First-principles data

According to LDA, Cu6Zn5Ge [P2/m, No. 10] has a density of states within about 0.4 eV of the Fermi level of 0.264 states/eV per atom. At the TM level, a neutral vacant Al site (Va_Al) in MgZr2Al [P4/mmm, No. 123] (36-atom supercell, elemental reference states) (remark: doubtful: it includes the strain energy of another functional's geometry) shows a formation energy of 3.4 eV. At the HSE06 level, the (10-11) surface of LiCo6Ge6 [P6/mmm] (11.2 Å film) (remark: doubtful: it includes the strain energy of another functional's geometry) shows a surface energy of 1.9 J/m2. At the r2SCAN+rVV10 level, a neutral vacant Cr site (Va_Cr) (next to 8 Cr) in VCr3 [P4/mmm, No. 123] (32 atoms per supercell) shows a density of states within about 0.4 eV of the Fermi level of 0.734 states/eV per atom. According to r2SCAN, Hf4PtCu [P2/m, No. 10] has a lattice constant a of 4.523 Å, a lattice constant b of 4.532 Å, a lattice constant c of 5.973 Å, a density of 14.25 g/cm³, a mean distance to the nearest neighbour of 2.846 Å and a mean distance from Hf to its 13 nearest neighbours of 3.071 Å. According to PBEsol, a Zn-for-Si substitution (Zn_Si) in NpPd2Si2 [I4/mmm, No. 139] (1-in-10 replacement) (remark: not the ground state) has a substitution energy of 1.3 eV. At the PBEsol level, a (010)-oriented Nb2IrPdSi2 surface [Pmc21, No. 26] (22.0 Å thick film) shows a work function of 4.5 eV. According to r2SCAN, a (100)-oriented Sc5Sb4S surface [I4/mmm, No. 139] (8.1 Å thick film) has a surface energy of 1.0 J/m2. According to r2SCAN, a neutral vacant O site (Va_O) (next to 2 Cr and 2 Fe) in MgCr3Fe2O8 [R3m, No. 160] (28-atom supercell, elemental reference states) (remark: doubtful: the reference from which the result counts may be unsound) has a formation energy of 5.0 eV. According to HISS, a (100)-oriented Nb2Rh5Pt5 surface [C2/m, No. 12] (15.6 Å thick film) (remark: doubtful: it includes the strain energy of another functional's geometry) has a surface energy of 2.5 J/m2. At the r2SCAN+SOC level, Ba3LaS4 [P2/c, No. 13] shows a density of states within about 0.4 eV of the Fermi level of 0.301 states/eV per atom. At the r2SCAN+rVV10 level, a neutral Ag-on-Pb antisite in Cs2AgPbCl6 [I4/m] (40-atom cell) shows a density of states within about 0.4 eV of the Fermi level of 0.210 states/eV per atom. According to CHGNet 0.3.0+D3(BJ) (machine-learned potential), a sheet of orthorhombic CuGeO3 [Pmma] (2 layers) (remark: not the ground state) has a cleavage energy of 0.7 J/m2. At the HSE06 level, Sr2ZnSb2 [Cmc21, No. 36] shows a calculated band gap of 0.9 eV. At the r2SCAN level, S substituting for Cl in ZnN4H8Cl2 [C2/m] (1 in 6) (remark: doubtful: the cell isn't fully relaxed) shows a calculated widest gap near the Fermi level of 3.703 eV and a calculated gap between filled and empty levels of 0.792 eV. According to PET-MAD-S 1.6 (machine-learned potential), a neutral Mg interstitial (Mg_i) in MgHg4Te5 [Cm, No. 8] (30-atom supercell, elemental reference states) has a formation energy of 0.0 eV. At the HSE06 level, In2HfCl2Br4 [C2/m, No. 12] shows a calculated smallest direct gap of 3.823 eV. According to HSE12s, a neutral vacant Ge site (Va_Ge) in Si2GeSn [Imm2, No. 44] (32 atoms per supercell) has a density of states within about 0.4 eV of the Fermi level of 0.168 states/eV per atom. At the PET-OMAD-S (machine-learned potential) level, NiAs-type IrSn shows a volume of 19 Å³/atom. Measurements on it find a volume of 19.05 Å³/atom (diffraction). At the optPBE-vdW level, BaAg3In4 [P4/mmm, No. 123] shows a density of states within about 0.4 eV of the Fermi level of 0.464 states/eV per atom. At the PBEsol level, LaCu2P2 [I4/mmm, No. 139] shows a density of states within about 0.2 eV of the Fermi level of 0.328 states/eV per atom. At the r2SCAN level, the (11-20) surface of MnMoP2 [P63/mmc] (4.8 Å film) (remark: doubtful) shows a surface energy of 1.9 J/m2. According to PBEsol, Al2B4N5As [Cm, No. 8] has a density of states within about 0.4 eV of the Fermi level of 0.049 states/eV per atom. According to BEEF-vdW, Cd2Sn2PAs3 [C2] has a volume of 29 Å³/atom.